According to r2SCAN+rVV10, monoclinic Ca2Pt2Bi3 [#12] has a stiffness coefficient c46 of -5.3 GPa.

At the r2SCAN meta-GGA level, CsCl-type LaAg [Pm-3m] shows a stiffness coefficient c11 of 72.8 GPa, a stiffness coefficient c12 of 46.7 GPa and a stiffness coefficient c44 of 22.2 GPa. In the lab, LaAg (Pm-3m) shows a C11 of 60.3 GPa (270 K, elastic constant measurement), a C12 of 43.2 GPa (270 K, elastic constant measurement) and a C44 of 20.9 GPa (270 K, elastic constant measurement).

At the r2SCAN meta-GGA level, AgGeS2 [Pmn21] shows a stiffness coefficient c11 of 144 GPa, a stiffness coefficient c12 of 39.4 GPa, a stiffness coefficient c13 of 50.7 GPa, a stiffness coefficient c22 of 75.0 GPa, a stiffness coefficient c23 of 33.2 GPa and a stiffness coefficient c33 of 41.4 GPa.

According to r2SCAN+rVV10, triclinic C23H18Ag2N12 [#1] has a stiffness coefficient c11 of 16.0 GPa, a stiffness coefficient c12 of 13.8 GPa, a stiffness coefficient c13 of 10.2 GPa, a stiffness coefficient c22 of 32.2 GPa, a stiffness coefficient c23 of 9.0 GPa and a stiffness coefficient c33 of 17.6 GPa.

According to r2SCAN meta-GGA, Fe2CoPt3 [Cmmm] has a stiffness coefficient c44 of 104 GPa, a stiffness coefficient c55 of 104 GPa and a stiffness coefficient c66 of 167 GPa.

At the r2SCAN meta-GGA level, tetragonal Hf2Zr6Pd3Ag [#123] shows a stiffness coefficient c11 of 207 GPa, a stiffness coefficient c12 of 77.0 GPa, a stiffness coefficient c13 of 107 GPa, a stiffness coefficient c33 of 146 GPa, a stiffness coefficient c44 of 67.1 GPa and a stiffness coefficient c66 of 46.7 GPa.

According to r2SCAN+rVV10, MgGaAlTe2Se2 [P1] has a stiffness coefficient c44 of 29.9 GPa, a stiffness coefficient c55 of 29.7 GPa, a stiffness coefficient c66 of 23.3 GPa, a stiffness coefficient c14 of -0.7 GPa, a stiffness coefficient c15 of -1.0 GPa and a stiffness coefficient c16 of -1.1 GPa.

At the r2SCAN meta-GGA level, triclinic ordered TiGe0.25Si1.75 [#2] shows a stiffness coefficient c11 of 318 GPa, a stiffness coefficient c12 of 62.2 GPa, a stiffness coefficient c13 of 96.7 GPa, a stiffness coefficient c22 of 202 GPa, a stiffness coefficient c23 of 55.8 GPa and a stiffness coefficient c33 of 283 GPa.

According to r2SCAN meta-GGA, La3Pd2Sn4 [C2/m] has a stiffness coefficient c44 of 31.8 GPa, a stiffness coefficient c55 of 21.2 GPa, a stiffness coefficient c66 of 50.2 GPa, a stiffness coefficient c15 of -3.3 GPa, a stiffness coefficient c25 of 5.8 GPa and a stiffness coefficient c35 of -11.5 GPa.

At the r2SCAN meta-GGA level, monoclinic MgZr2Pd2Zn2 [#12] shows a stiffness coefficient c11 of 187 GPa, a stiffness coefficient c12 of 86.0 GPa, a stiffness coefficient c13 of 99.0 GPa, a stiffness coefficient c22 of 197 GPa, a stiffness coefficient c23 of 84.3 GPa and a stiffness coefficient c33 of 177 GPa.

According to r2SCAN+U, orthorhombic Ba2Sm2Fe4O11 [#65] has a stiffness coefficient c11 of 269 GPa, a stiffness coefficient c12 of 97.0 GPa, a stiffness coefficient c13 of 135 GPa, a stiffness coefficient c22 of 257 GPa, a stiffness coefficient c23 of 96.4 GPa and a stiffness coefficient c33 of 264 GPa.

At the r2SCAN meta-GGA level, hexagonal Y3AlTiS7 [#173] shows a stiffness coefficient c11 of 105 GPa, a stiffness coefficient c12 of 40.2 GPa, a stiffness coefficient c13 of 42.4 GPa, a stiffness coefficient c33 of 130 GPa and a stiffness coefficient c44 of 43.1 GPa.

According to r2SCAN+rVV10, Y3GaSe6 [Cmc21] has a stiffness coefficient c44 of 20.8 GPa, a stiffness coefficient c55 of 24.2 GPa and a stiffness coefficient c66 of 22.6 GPa.

According to r2SCAN meta-GGA, monoclinic Au3O2(CO3)2 [#14] has a stiffness coefficient c11 of 58.3 GPa, a stiffness coefficient c12 of 41.9 GPa, a stiffness coefficient c13 of 58.2 GPa, a stiffness coefficient c22 of 92.9 GPa, a stiffness coefficient c23 of 49.5 GPa and a stiffness coefficient c33 of 95.0 GPa.

At the r2SCAN meta-GGA level, tetragonal Sc4Mg3Rh [#123] shows a stiffness coefficient c11 of 87.9 GPa, a stiffness coefficient c12 of 54.5 GPa, a stiffness coefficient c13 of 54.1 GPa, a stiffness coefficient c33 of 54.3 GPa, a stiffness coefficient c44 of 51.6 GPa and a stiffness coefficient c66 of 30.8 GPa.

At the r2SCAN meta-GGA level, Y3GaS2 [Immm] shows a stiffness coefficient c44 of 41.8 GPa, a stiffness coefficient c55 of 86.6 GPa and a stiffness coefficient c66 of 39.3 GPa.

At the r2SCAN meta-GGA level, tetragonal ordered Zr0.2Ti0.8Ru [#123] shows a stiffness coefficient c11 of 424 GPa, a stiffness coefficient c12 of 110 GPa, a stiffness coefficient c13 of 123 GPa, a stiffness coefficient c33 of 422 GPa, a stiffness coefficient c44 of 84.3 GPa and a stiffness coefficient c66 of 83.7 GPa.

According to r2SCAN+U+rVV10, monoclinic K3Ti2Br9 [#4] (remark: elastically unstable) has a stiffness coefficient c11 of 25.6 GPa, a stiffness coefficient c12 of 8.2 GPa, a stiffness coefficient c13 of 14.5 GPa, a stiffness coefficient c22 of 25.2 GPa, a stiffness coefficient c23 of 7.7 GPa and a stiffness coefficient c33 of 25.1 GPa.

At the r2SCAN+rVV10 level, C10H20MgO12 [P-1] shows a stiffness coefficient c44 of 16.6 GPa, a stiffness coefficient c55 of 28.6 GPa, a stiffness coefficient c66 of 20.9 GPa, a stiffness coefficient c14 of -6.7 GPa, a stiffness coefficient c15 of 15.9 GPa and a stiffness coefficient c16 of -15.0 GPa.

According to r2SCAN meta-GGA, cubic BaF2 has a stiffness coefficient c11 of 94.2 GPa, a stiffness coefficient c12 of 44.6 GPa and a stiffness coefficient c44 of 26.2 GPa. As measured, BaF2 (Fm-3m) has a C11 of 91.1 GPa (single crystal, 300 K), a C12 of 40 GPa (single crystal, 300 K, adiabatic) and a C44 of 25.68 GPa (single crystal, 298 K).

According to r2SCAN meta-GGA, rhombohedral Sr3CaRhO6 [#167] has a stiffness coefficient c11 of 181 GPa, a stiffness coefficient c12 of 76.4 GPa, a stiffness coefficient c13 of 65.6 GPa, a stiffness coefficient c33 of 239 GPa, a stiffness coefficient c44 of 66.3 GPa and a stiffness coefficient c14 of 5.0 GPa.

According to r2SCAN meta-GGA, monoclinic Ba2MgB2S6 [#12] has a stiffness coefficient c11 of 96.1 GPa, a stiffness coefficient c12 of 25.4 GPa, a stiffness coefficient c13 of 19.2 GPa, a stiffness coefficient c22 of 140 GPa, a stiffness coefficient c23 of 24.9 GPa and a stiffness coefficient c33 of 55.9 GPa.

According to r2SCAN meta-GGA, orthorhombic Ga3Al2P3S3 [#25] has a stiffness coefficient c44 of 35.9 GPa, a stiffness coefficient c55 of 51.4 GPa and a stiffness coefficient c66 of 17.1 GPa.

At the r2SCAN+U level, A-site-ordered perovskite YCu3Mn4O12 shows a stiffness coefficient c11 of 356 GPa, a stiffness coefficient c12 of 152 GPa and a stiffness coefficient c44 of 112 GPa.